Calculated properties

MACE-MPA-0 (machine-learned potential) gives AuO2 (space group P42/mnm) a lowest optical-branch frequency at the BZ center (negative for an imaginary mode) of -44.79 cm^-1. DFT (PBE) gives SnC (space group P63mc) a theoretical electronic band gap of 0.7 eV. MACE-MPA-0 (machine-learned potential) gives PbAl2SnO6 (space group P4/mmm) a C44 of 47.89 GPa, an isotropic Poisson ratio (VRH) of 0.362, an aggregate compressional wave velocity VP of 5.724 km/s, a transverse elastic wave velocity in the polycrystal of 2.665 km/s and a Debye characteristic temperature from elastic data of 401.5 K. r2SCAN meta-GGA gives InI (space group Cmcm) (+1.6% uniaxial strain along [010]) a harmonic mean of the directional hole effective masses of 0.282 m_e, a strain-induced change in total energy of 0.660 meV atom⁻¹ and a uniaxial stress (+ tensile, − compressive) of 0.362 GPa. PET-OMat-S (machine-learned potential) gives IrCo2Ag (space group P3m1) a bulk elastic modulus of 177 GPa. PBE+D3(BJ) predicts that Mg3ZnO4 (space group R-3m) (under uniaxial strain of +1% in the [11-20] direction) has an average volume per atom of 10 Å³/atom. WC gives CsCl-type CoSi a DOS near EF (about ±0.2 eV) of 0.768 states/eV per atom, a spin polarization around the Fermi energy of -59.58 % and a highest spin moment of any atom of 0.632 μB. DFT (PBEsol) gives B2 IrAl (space group Pm-3m) (under 3 GPa) a DOS near EF (about ±0.2 eV) of 0.257 states/eV per atom and a Fermi-surface average of vF of 4.725 10⁵ m/s. r2SCAN meta-GGA predicts that Cs2TiF6 (space group P-3m1) (under uniaxial strain of -1.2% in the [1-100] direction) has an average volume per atom of 18 Å³/atom. As measured, unstrained Cs2TiF6 (P-3m1) has a volume of 18.59 Å³/atom (295 K, diffraction). MACE-MPA-0+D3(BJ) (machine-learned potential) predicts that cassiterite (SnO2) has an energy difference ΔE with respect to the P6222 phase of -495.2 meV atom⁻¹. MACE-MPA-0 (machine-learned potential) predicts that InAlPBi (space group P3m1) has an average volume per atom of 28 Å³/atom. LAK gives Hf4CN3 (space group I4/mmm) (under 12 GPa) a DOS near EF (about ±0.2 eV) of 0.232 states/eV per atom. r2SCAN meta-GGA predicts that K3CoO3 (space group C2/m) has a magnetic moment of 0.0 μB per atom. PBE+D3(BJ) predicts that SbVSe4 (space group P-6m2) (-0.5% uniaxial strain along [11-20]) has a DOS near EF (about ±0.2 eV) of 0.430 states/eV per atom, a spin polarization around the Fermi energy of -24.45 %, a highest spin moment of any atom of 0.962 μB, a strain-induced change in total energy of 0.169 meV atom⁻¹ and a uniaxial stress (+ tensile, − compressive) of -0.489 GPa. MEAM (force field) gives Mn3FeNi12 (space group P4/mmm) (+1.5% (001) biaxial strain) an average volume per atom of 11 Å³/atom. DFT-LDA gives Cu2SbCl (space group P3m1) an average volume per atom of 21 Å³/atom. PBE0@PBE predicts that collinsite (Ca2MgH4P2O10) ((001) in-plane biaxial strain of +2%, no out-of-plane cell relaxation) has a theoretical electronic band gap of 8.0 eV. HSE06 hybrid DFT predicts that CdZnAsI (space group P3m1) has a theoretical electronic band gap of 1.0 eV. PET-OMat-S (machine-learned potential) gives zircon-type TmVO4 (under uniaxial strain of -2% in the [110] direction) an average volume per atom of 13 Å³/atom. When unstrained TmVO4 (I41/amd) is measured, the volume is 12.66 Å³/atom (diffraction). SevenNet-0 (machine-learned potential) gives SrSnZr2O6 (space group P4/mmm) an E_form of -2.8 eV/atom. DFT (PBE) gives HgZnSSe (space group R3m) a bulk elastic modulus of 53 GPa. r2SCAN meta-GGA predicts that TlSbO3 (space group R-3) has a harmonic mean of the directional hole effective masses of 0.828 m_e. r2SCAN meta-GGA predicts that GeSiO4 (space group F-43m) has an electron effective mass of 0.50 m_e. r2SCAN meta-GGA gives Li3NbS4 (space group P-43m) (constrained to the Li3CrS4 lattice) a bulk elastic modulus of 16 GPa. DFT (PBE) predicts that Ge6SSe2Te3 (space group C2/m) has an E_form of -0.1 eV/atom. DFT (PBE) predicts that TiWNi4 (space group F-43m) has a magnetic moment of 0.3 μB per atom. DFT-LDA predicts that Ga4AsP3 (space group P-43m) has an average volume per atom of 21 Å³/atom. DFT (PBE) gives Sc2ZrGeO7 (space group Cmc21) a theoretical density of 4.520 g/cm3, a mean nearest-neighbor separation of 1.955 Å, a lattice parameter along the a axis of 3.527 Å, a b lattice parameter of 28.93 Å, a c of 5.268 Å and a ⟨d⟩ from the Zr site to its 5 NNs of 2.077 Å. DFT (PBE) gives wurtzite SiC (wurtzite-type initial configuration) an energy difference ΔE with respect to the P3m1 phase of 3.24 meV atom⁻¹. r²SCAN+SOC predicts that TaMoPt2 (space group Pmm2) has a DOS near EF (about ±0.2 eV) of 0.448 states/eV per atom and a Fermi-surface average of vF of 5.240 10⁵ m/s. rev-vdW-DF2 predicts that AlB2N3 (space group P3m1) (under 2 GPa) has a volumetric strain of -7.607 %. PW91 predicts that HfNbAlC (space group P-3m1) (P-3m1 order with 17% unlike pairs) (remark: doubtful: it includes the strain energy of another functional's geometry) has an energy per atom referenced to the P-3m1-ordered phase with 0% unlike pairs of -5.535 meV atom⁻¹.